C4H12N6O3 (P-1): calculated and measured properties

Volume: calculated: r2SCAN+rVV10 8.49 Å³/atom | expt.: 9.00 Å³/atom (184 K, diffraction)